{"compound": "trigonal AsSeI", "space_group": "P3m1", "method": "PET-OMat-S+D3(BJ) (machine-learned potential)", "volume [Å³/atom]": 28.1, "expt.": "AsSeI (P21/c): volume = 30.09 Å³/atom (diffraction)"}
{"compound": "NbSi3C4", "space_group": "R3m", "method": "GFN1-xTB (tight binding)", "density of states within about 0.2 eV of the Fermi level [states/eV per atom]": 0.587}
{"compound": "hcp In", "method": "PBEsol", "resistivity from phonons at 300 K (in the basal plane) [μΩ cm]": 12.16, "resistivity from phonons at 300 K (along c) [μΩ cm]": 9.136, "electrons' mean free path at 300 K [nm]": 6.981, "expt.": "In (I4/mmm): resistivity = 8.33 μΩ cm (in the basal plane, 298 K); In (tetragonal, I4/mmm): resistivity = 8 μΩ cm (single crystal, along c, 298 K)"}
{"compound": "orthorhombic Ca₂ZnO₃", "space_group": "Pnma", "method": "HSE06", "formation energy [eV/atom]": -2.45}
{"compound": "M'-YTaO₄", "space_group": "P2/c", "system": "(010) plane strained biaxially by -0.5%", "method": "r²SCAN", "energy relative to the unstrained cell [meV/atom]": 0.698, "mean in-plane stress, positive in tension [GPa]": -1.838}
{"compound": "rhombohedral In₂Ga₂N₃Sb", "space_group": "R3m", "method": "PBEsol", "lowest optical phonon at the zone centre (negative if imaginary) [cm⁻¹]": 36.88}
{"compound": "Mn2FeCoAl8", "space_group": "I4/mmm", "method": "PBEsol+SOC", "net magnetic moment [μB/atom]": 0.21}
{"compound": "BaPtZn", "space_group": "P63/mmc", "system": "+2% uniaxial strain along [11-20], other dimensions held", "method": "r²SCAN", "remark": "without LO-TO splitting", "highest zone-center phonon frequency [cm-1]": 161}
{"compound": "tetragonal TaMoN", "space_group": "P4/nmm", "method": "r²SCAN", "density of states within about 0.2 eV of the Fermi level [states/eV per atom]": 0.253, "Drude plasma energy (mean over directions) [eV]": 5.507, "Drude plasma energy (in the basal plane) [eV]": 6.590, "Drude plasma energy (along c) [eV]": 2.031, "resistivity times mean free path, ρλ (mean over directions) [10⁻¹⁶ Ω m²]": 13.34, "resistivity times mean free path, ρλ (in the basal plane) [10⁻¹⁶ Ω m²]": 9.390}
{"compound": "trigonal Cu₂GaAlO₄", "space_group": "P-3m1", "system": "12 GPa", "method": "PET-OMAD-S (machine-learned potential)", "mean lattice thermal conductivity at 300 K [W/(m K)]": 32.09, "lattice thermal conductivity across the c axis at 300 K [W/(m K)]": 35.46, "lattice thermal conductivity along the c axis at 300 K [W/(m K)]": 25.34, "mean lattice thermal conductivity at 300 K with a single isotope of each element [W/(m K)]": 32.56}
{"compound": "monoclinic GaAl₃P₃Sb", "space_group": "Cm", "system": "[010] axis strained uniaxially by -1%", "method": "r²SCAN", "lowest optical phonon at the zone centre (negative if imaginary) [cm⁻¹]": 65.75}
{"compound": "cubic MgLu₃O", "space_group": "Pm-3m", "method": "MACE-MPA-0 (machine-learned potential)", "volume [Å³/atom]": 21.5}
{"compound": "cubic Ta₃Rh", "space_group": "Fm-3m", "method": "HSE06", "volume [Å³/atom]": 16.6}
{"compound": "α-Sn", "space_group": "Fd-3m", "system": "+2.25% shear strain between [110] and [001]", "method": "TPSS", "density of states within about 0.2 eV of the Fermi level [states/eV per atom]": 0.075, "energy relative to the unstrained cell [meV/atom]": 1.299, "shear stress [GPa]": 0.549}
{"compound": "Mg3RhAg2", "space_group": "P4/mmm", "method": "HSE06", "computed band gap [eV]": 0.00}
{"compound": "cubic SrAg₅", "space_group": "F-43m", "method": "r2SCAN+D3(BJ)+SOC", "volume [Å³/atom]": 20.3, "expt.": "SrAg5 (P6/mmm): volume = 21.29 Å³/atom (diffraction)"}